SrPd3 [Pm-3m] / DFT-PBE / net magnetization 0.0 μB per atom
spodumene (AlLiSi<sub>2</sub>O<sub>6</sub>) / DFT-r2SCAN / E<sub>form</sub> -3.0 eV atom⁻¹ [experimental value: formation enthalpy = -3.165 eV/atom (298.15 K, critical compilation of experimental data)]
InAsO<sub>3</sub> [R-3] / vdW-DF3-opt2 / cell volume per atom 15 A^3/atom
CuBa<sub>2</sub>O<sub>2</sub>I [C2/m] / DFT-PBE / mass density 5.05 g cm⁻³ / decomposition energy (negative if stable) 170 meV/atom / cohesive energy (E<sub>coh</sub>) 4.27 eV atom⁻¹
SnS (dopant: Li, doping density: 10^19.6/cm³, growth: 450 °C at anion share 1) / VASP (PBEsol with hybrid band edges) / base-10 logarithm of the hole concentration per cm³ 19.61 / log10 of the number of compensating elementary charges per cm³ 14.81 / solid solubility as log10(atoms/cm³) 19.88 / supersaturation in energy terms -0.0903 eV
InAlWO6 [P312, trigonal] / r²SCAN+rVV10 / E<sub>form</sub> -2.4 eV atom⁻¹
Ni<sub>8</sub>Zr<sub>9</sub> [Immm] / DFT-r2SCAN / mass density 7.39 g cm⁻³ / decomposition energy (negative if stable) 30 meV/atom / cohesive energy (E<sub>coh</sub>) 5.60 eV atom⁻¹ / DOS(E<sub>F</sub>) 0.67 per eV per atom
LaCBr [C2/m] / r²SCAN+rVV10 / exfoliation energy normalised by in-plane area 12.9 meV Å⁻²